formula & symmetry & system & theory & result & lab value \\
\hline
Pb2SeI2 & R-3m & - & HSE06+D3 & heat of formation -0.64 eV/atom & - \\
Sc3KO5 & P2_1/m, no. 11 & - & r²SCAN+rVV10 & mass per unit volume 3.45 g/cm³; E_coh per atom 6.59 eV/atom & - \\
TbCsS2 & R-3m, no. 166 & (10-11) surface & r²SCAN+rVV10 & surface formation energy 0.62 J m⁻² & - \\
Sc3RuCl4 & I4/m & (100) surface & r²SCAN+rVV10 & vacuum work function 4.30 eV & - \\
Ti2GeN4 & Fd-3m, no. 227 & - & r2SCAN & G-modulus 151 GPa; Young's modulus E 378 GPa & - \\
Si7C3O2N4 & Cmc21 & - & r2SCAN & net magnetization 0.00 μB per atom & - \\
GaBe2LiS4 & I-4, no. 82 & P_S & the study of a defect (r²SCAN, against HSE06's band edges) & defect formation energy (DFE) with EF at the center of the band gap, under defect-favoring growth conditions 1.60 eV & - \\
NbSc4Sr2Ba3O13 & P-1, no. 2 & - & r2SCAN & mass per unit volume 5.17 g/cm³; formation energy with respect to competing phases 71 meV per atom; E_coh per atom 6.36 eV/atom & - \\
Ni2SrGe2 & I4/mmm, no. 139 & (103) surface, no spin & PBEsol & surface formation energy 0.99 J m⁻² & - \\
Li16Ca8Si7O32 & I-42m, no. 121 & (101) surface & r2SCAN & surface formation energy 0.86 J m⁻² & - \\
Ni5Ge3 & C2/c & - & r2SCAN & compression modulus 178 GPa & - \\
TiMoTc & Cmmm & - & r2SCAN & volume per atom 15.1 Å³ per atom & - \\
LiMg3Zr4N8 & P-4m2 & - & r2SCAN & volume per atom 11.4 Å³ per atom & - \\
tetragonal Fe2B & - & (211) surface, slab: large & r2SCAN & r²SCAN adsorption energy of O -0.74 eV & - \\
Ir4BiPb3O14 & C2/m, no. 12 & - & r2SCAN & volume per atom 12.6 Å³ per atom & - \\
SnPbO3 & R-3, no. 148 & - & r2SCAN & heat of formation -1.62 eV/atom & - \\
Mg2Ag2SrLi4Na3Te8 & Pm, no. 6 & - & r2SCAN & net magnetization 0.00 μB per atom & - \\
Fe2O3 & C2/m & - & r²SCAN+U+rVV10 & volume per atom 11.0 Å³ per atom & Fe2O3 (R-3c): volume = 10.06 Å³/atom (diffraction) \\
Zn7MgLi24P4 & P3m1, no. 156 & - & r2SCAN & mass per unit volume 2.49 g/cm³; formation energy with respect to competing phases 37 meV per atom; E_coh per atom 2.16 eV/atom; density of states at the Fermi level 0.15 per eV per atom & - \\
TiMnO4 & P2_12_12, no. 18 & - & r²SCAN+U & volume per atom 9.7 Å³ per atom & - \\
PdNi7 & Fm-3m, no. 225 & - & r2SCAN & net magnetization 0.70 μB per atom & - \\
Ag2SrSiSe4 & I222, no. 23 & - & DD-RSH-CAM with spin-orbit coupling & theoretical band-gap energy 1.41 eV & - \\
PaMg2N3 & C2/m, no. 12 & (10-1) surface & r2SCAN & surface formation energy 0.90 J m⁻² & - \\
Ni2CuTe2 & Pmm2, no. 25 & - & r2SCAN & net magnetization 0.00 μB per atom & - \\